DFT results

Cs₄B₉Se₉ (space group P1̄)
functional: r²SCAN+rVV10
cell volume per atom: 26.1 Å³ per atom
measured: volume 26.52 Å³/atom (diffraction)

C₈H₂₄Cl₄N₂Pd (space group P4₂/mnm)
functional: r²SCAN+rVV10 shifted to the HSE06 gap
n_o(589 nm): 1.63
real part of the refractive index for E ∥ c at 589 nm: 1.69

BaRu₂Sn₂B (space group P4/mmm)
functional: r2SCAN
intensity reflection coefficient at 450 nm: 42 %
intensity reflection coefficient at 550 nm: 40 %
intensity reflection coefficient at 633 nm: 47 %
intensity reflection coefficient at 650 nm: 48 %

NdAuAs₂ (space group Pnma)
functional: r2SCAN
average QTAIM atomic volume of Nd: 19.4 Å³
average QTAIM atomic volume of Au: 20.1 Å³
average QTAIM atomic volume of As: 24.1 Å³

C₂₄H₁₆Cd₂N₁₈ (space group P1̄)
functional: r²SCAN+rVV10 shifted to the HSE06 gap
refractive index in the long-wavelength limit: 1.95
optical dielectric constant: 3.79
refractive index at 589 nm: 2.05
Δn (long-wavelength limit): 0.481
refractive-index anisotropy at 589 nm: 0.561
direct absorption onset at α = 1 μm⁻¹: 2.84 eV

Mg2RhAu (space group Fm-3m)
functional: r2SCAN
density of states at the Fermi level: 0.53 per eV per atom

ScNi₉Sb₂ (space group P4/mmm)
functional: r2SCAN
Sc-3d N(E_F) per eV per Sc atom: 0.077
Ni-3d N(E_F) per eV per Ni atom: 0.39
Sb-5s N(E_F) per eV per Sb atom: 0.007
Sb-5p N(E_F) per eV per Sb atom: 0.30

GeSeBr₂ (space group Pnna)
functional: r²SCAN+rVV10
cell volume per atom: 31.4 Å³ per atom

Ca₅Ag₄Al (space group P4/mmm)
functional: r2SCAN
maximum ρλ over the transport axes: 18.9 ×10⁻¹⁶ Ω m²

Na₂RaSi₂O₆ (space group P2₁)
functional: r2SCAN
Si 3p PDOS per atom integrated over occupied states: 0.9
occupied Si 3p band centre relative to the VBM: -3.86 eV
O 2p PDOS per atom integrated over occupied states: 5.2
occupied O 2p band centre relative to the VBM: -2.05 eV

ZrTaW₄ (space group F4̄3m)
functional: r2SCAN
⟨q_Bader⟩(Zr): 1.61 e
⟨q_Bader⟩(Ta): 0.94 e
⟨q_Bader⟩(W): -0.64 e

CsLaZn₂Br₈ (space group R3̄)
functional: HSE06
calculated minimum vertical gap between the valence and conduction bands: 4.37 eV
calculated band gap including spin-orbit coupling: 4.16 eV
calculated min. direct gap (incl. SOC): 4.33 eV

ZrRuPt₂ (space group P4/mmm)
functional: r2SCAN
position of the reflectivity dip: 650 nm
reflectance at the dip minimum: 48 %

CoCu (space group P3m1)
functional: r2SCAN
shear modulus: 75.6 GPa
elastic modulus: 200 GPa
Poisson ratio: 0.32
density ρ: 9.15 g cm⁻³
bulk modulus (K): 185 GPa
elastic anisotropy index Aᵁ: 0.92

Au₄Ga₃Sn (space group Pmm2)
functional: r2SCAN
Sn 5s PDOS per atom integrated over occupied states: 1.6
mean energy of the filled tin 5s states measured from the Fermi level: -7.28 eV
Sn 5p PDOS per atom integrated over occupied states: 2.5
mean energy of the filled tin 5p states measured from the Fermi level: -4.13 eV

LiAg₃Cl₆ (space group Cmmm)
functional: r2SCAN
cell volume per atom: 24.1 Å³ per atom